PBEsol gives MnFe2Ni3 (P4/mmm) ((001) in-plane biaxial strain of +0.8%) a density of states N(E) averaged over approximately E_F ± 0.2 eV of 1.023 states/eV per atom, a spin polarization near the Fermi level of 19.48 % and a largest on-site spin moment of 2.397 μ_B.

PBEsol gives BaCaVO4 (I4mm) ((100) in-plane biaxial strain of -3%) (remark: doubtful: the k-mesh, or the interpolation on it, may be too coarse) a density of states N(E) averaged over approximately E_F ± 0.2 eV of 0.372 states/eV per atom.

LDA gives TaN (P63/mmc) a density of states N(E) averaged over approximately E_F ± 0.2 eV of 0.166 states/eV per atom, a mean carrier speed at the Fermi energy of 4.567 10⁵ m/s, a VRH shear modulus G of 243.7 GPa, a Young's modulus (Voigt–Reuss–Hill average) of 603.5 GPa, an elastic stiffness c11 of 715.7 GPa and an elastic stiffness c12 of 252.3 GPa. As measured, TaN (hcp) has a Young's modulus of 575.6 GPa.

PBEsol gives α-Ti (P63/mmc) (under an applied pressure of 4 GPa) a density of states N(E) averaged over approximately E_F ± 0.2 eV of 1.035 states/eV per atom, a mean carrier speed at the Fermi energy of 2.809 10⁵ m/s, a direction-averaged ω_p of 4.072 eV, a basal-plane Drude plasma energy ħω_p of 4.026 eV, a free-carrier plasma energy in the c direction of 4.163 eV and a directionally averaged resistivity–mean free path product of 11.03 10⁻¹⁶ Ω m². When Ti (P63/mmc) at ambient pressure is measured, the plasma energy is 2.52 eV (Drude fit by eye to infrared optical constants).

PBEsol gives Ta4MoC5 (R-3m) ((10-10) in-plane biaxial strain of +0.75%) a density of states N(E) averaged over approximately E_F ± 0.2 eV of 0.361 states/eV per atom, an E_strain of 2.390 meV/atom and a ⟨σ_∥⟩ (tension positive) of 4.931 GPa.

PBE gives PdAuAgCd (R-3m) (under an applied pressure of 5 GPa) a density of states N(E) averaged over approximately E_F ± 0.2 eV of 0.335 states/eV per atom.

LDA gives PdPt2NiSi4 (Pm) (under an applied pressure of 4 GPa) a density of states N(E) averaged over approximately E_F ± 0.2 eV of 0.259 states/eV per atom.

PBEsol gives AlSb (R-3m) (under an applied pressure of 8 GPa) a density of states N(E) averaged over approximately E_F ± 0.2 eV of 0.486 states/eV per atom and a mean carrier speed at the Fermi energy of 14.69 10⁵ m/s.

PW91 predicts that a 2D sheet of FeSe (uniaxial strain of -2% parallel to the shortest primitive vector) (remark: doubtful) has a density of states N(E) averaged over approximately E_F ± 0.2 eV of 0.728 states/eV per atom.

r²SCAN+rVV10 gives In2SbF (P-6m2) (under an applied pressure of 4 GPa) (remark: doubtful) a density of states N(E) averaged over approximately E_F ± 0.2 eV of 0.457 states/eV per atom.

PBE predicts that PtNiSi2 (Pmn21) (+2.4% [100] uniaxial strain) has a density of states N(E) averaged over approximately E_F ± 0.2 eV of 0.255 states/eV per atom.

PBE+D3(BJ) gives SnCuO2 (Pm) (remark: doubtful) a density of states N(E) averaged over approximately E_F ± 0.2 eV of 0.260 states/eV per atom.